First-principles data

Crystal	Symmetry	Case	Method	Result	experiment
Cs2SrSn2Se2S2	C2/m	-	DFT (r2SCAN)	formation energy -1.28 eV per atom	-
Cu2InAlS3Se	#1	-	DFT (PBEsol)	volume 20.1 Å³ per atom	-
AlN	-	-0.75% biaxial strain in the (11-20) plane	DFT (r2SCAN)	volume 10.3 Å³ per atom	unstrained AlN (P63mc): volume 10.43 Å³/atom (diffraction)
rock-salt TaC	#225	+1.5% uniaxial strain along [110]	PET-OMAD-S (machine-learned potential)	energy relative to the unstrained cell 2.351 meV/atom; uniaxial stress, positive in tension 4.820 GPa	-
4H-SnS2	-	at 3 GPa	DFT (LDA)	volume 20.2 Å³ per atom	-
ZnGa2Se2Te2	#1	-	DFT (r2SCAN)	formation energy -0.61 eV per atom	-
double perovskite Ca3WO6	-	+1.5% shear strain between [100] and [010]	DFT (PBEsol)	lowest optical phonon at the zone centre (negative if imaginary) 70.69 cm⁻¹; mean electronic relative permittivity 4.425; long-wavelength refractive index (mean over directions) 2.103	-
Zr2GaP	Cmcm	-	hybrid DFT (HSE06)	volume 18.8 Å³ per atom	-